{"compound": "rhombohedral Co3Au3O8", "space_group": "R32, No. 155", "method": "AM05", "remark": "doubtful: it includes the strain energy of another functional's geometry", "enthalpy of formation [eV per atom]": -0.31}
{"compound": "rhombohedral ordered LiNb0.5Ta0.5O3", "space_group": "R3, No. 146", "method": "r²SCAN", "remark": "doubtful: it includes the strain energy of another functional's geometry", "enthalpy of formation [eV per atom]": -2.80}
{"compound": "monoclinic Sc3Ga2AlN6", "space_group": "Cm, No. 8", "method": "GGA-PBE", "enthalpy of formation [eV per atom]": -1.38}
{"compound": "montroydite (HgO)", "space_group": "Pnma, No. 62", "measured": "formation enthalpy = -90.21 kJ/mol (yellow, 298 K)", "method": "LDA", "remark": "doubtful: it includes the strain energy of another functional's geometry", "enthalpy of formation [eV per atom]": -0.44}
{"compound": "tetragonal ordered Hf0.5Zr0.5Sn0.5Ge0.5O4", "space_group": "I-4, No. 82", "method": "GGA-PBEsol", "enthalpy of formation [eV per atom]": -2.68}
{"compound": "orthorhombic MgPbO2I2", "space_group": "Pmm2, No. 25", "method": "SevenNet-0 (machine-learned potential)", "remark": "doubtful: it includes the strain energy of another functional's geometry", "enthalpy of formation [eV per atom]": -1.19}
{"compound": "tetragonal LuPrSn6", "space_group": "P4/mmm, No. 123", "method": "SevenNet-0 (machine-learned potential)", "enthalpy of formation [eV per atom]": -0.44}
{"compound": "monoclinic YScAlN3", "space_group": "C2/m, No. 12", "method": "r²SCAN", "enthalpy of formation [eV per atom]": -1.71}
{"compound": "tetragonal ordered Sn0.125Si0.375Ge0.5", "space_group": "I-42m, No. 121", "method": "GGA-PBEsol", "enthalpy of formation [eV per atom]": 0.04}
{"compound": "WCrO6", "space_group": "P4/mmm", "method": "GGA-PBE", "remark": "doubtful: it includes the strain energy of another functional's geometry", "enthalpy of formation [eV per atom]": -1.66}
{"compound": "triclinic Sc2GaAl3N6", "space_group": "P-1, No. 2", "method": "GGA-PBEsol", "remark": "doubtful: it includes the strain energy of another functional's geometry", "enthalpy of formation [eV per atom]": -1.33}
{"compound": "tetragonal Sr2HfRuO6", "space_group": "I4/m, No. 87", "method": "GGA-PBE", "remark": "doubtful: it includes the strain energy of another functional's geometry", "enthalpy of formation [eV per atom]": -2.57}
{"compound": "alpha-MoB2", "measured": "formation enthalpy = -96.2 kJ/mol (hexagonal, 298 K)", "method": "SCAN", "remark": "doubtful: it includes the strain energy of another functional's geometry", "enthalpy of formation [eV per atom]": -0.23}
{"compound": "tetragonal K2Mg2SbBi", "space_group": "P4mm, No. 99", "method": "PBEsol+D3", "enthalpy of formation [eV per atom]": -0.57}
{"compound": "tetragonal ordered PbCdSeTe0.5S0.5", "space_group": "P4/mmm, No. 123", "method": "GGA-PBEsol", "enthalpy of formation [eV per atom]": -0.38}
{"compound": "orthorhombic LiAlHf2O6", "space_group": "Pmm2, No. 25", "method": "r²SCAN", "enthalpy of formation [eV per atom]": -3.18}
{"compound": "alpha-MoSi2", "space_group": "I4/mmm, No. 139", "measured": "formation enthalpy = -131 kJ/mol (298 K, thermochemical tables)", "method": "GGA-PBEsol", "enthalpy of formation [eV per atom]": -0.61}
{"compound": "BaSrHfSnO6", "space_group": "Pmmm", "method": "MACE-MPA-0 (machine-learned potential)", "enthalpy of formation [eV per atom]": -2.93}
{"compound": "tetragonal Sn3Sb5", "space_group": "P4mm, No. 99", "method": "GGA-PBE", "enthalpy of formation [eV per atom]": 0.02}
{"compound": "hexagonal LiCo6P4", "space_group": "P-6m2, No. 187", "method": "r²SCAN", "enthalpy of formation [eV per atom]": -0.58}
{"compound": "rhombohedral NbV2MoO6", "space_group": "R3, No. 146", "method": "GGA-PBE", "remark": "doubtful: it includes the strain energy of another functional's geometry", "enthalpy of formation [eV per atom]": -2.13}
{"compound": "monoclinic ScAlO3", "space_group": "Cm, No. 8", "method": "GGA-PBE", "enthalpy of formation [eV per atom]": -3.14}
{"compound": "ZrSi5C3Ge3", "space_group": "P3m1", "method": "GGA-PBEsol", "enthalpy of formation [eV per atom]": 0.22}
{"compound": "MgZn3O4", "space_group": "P3m1", "method": "SevenNet-l3i5 (machine-learned potential)", "enthalpy of formation [eV per atom]": -1.74}
{"compound": "orthorhombic VMn2Al4", "space_group": "Cmmm, No. 65", "method": "GGA-PBE", "enthalpy of formation [eV per atom]": -0.11}
{"compound": "monoclinic ordered Rb0.5Na0.5BiO2", "space_group": "C2, No. 5", "method": "SevenNet-0+D3(BJ) (machine-learned potential)", "remark": "doubtful: it relaxed to a cell whose proportions differ from the given one's by over 8%", "enthalpy of formation [eV per atom]": -1.42}
{"compound": "Y3ReO8", "space_group": "Cmcm", "method": "MACE-MPA-0 (machine-learned potential)", "enthalpy of formation [eV per atom]": -2.98}
{"compound": "tetragonal ordered Mg0.5Zn0.5O", "space_group": "P-4m2, No. 115", "method": "rSCAN", "remark": "doubtful: it includes the strain energy of another functional's geometry", "enthalpy of formation [eV per atom]": -2.29}
{"compound": "rhombohedral ScLaBiFeO6", "space_group": "R3, No. 146", "method": "GGA-PBE", "remark": "doubtful: it includes the strain energy of another functional's geometry", "enthalpy of formation [eV per atom]": -2.27}
{"compound": "orthorhombic TiNiSi2", "space_group": "Pmn2_1, No. 31", "method": "PET-OMat-S (machine-learned potential)", "enthalpy of formation [eV per atom]": -0.54}
{"compound": "trigonal ordered Hg0.5Zn0.5S0.5Te0.5", "space_group": "P3m1, No. 156", "method": "MACE-MPA-0 (machine-learned potential)", "enthalpy of formation [eV per atom]": -0.36}
{"compound": "TiHf", "space_group": "Pmm2", "method": "PET-OMAD-S (machine-learned potential)", "enthalpy of formation [eV per atom]": 0.01}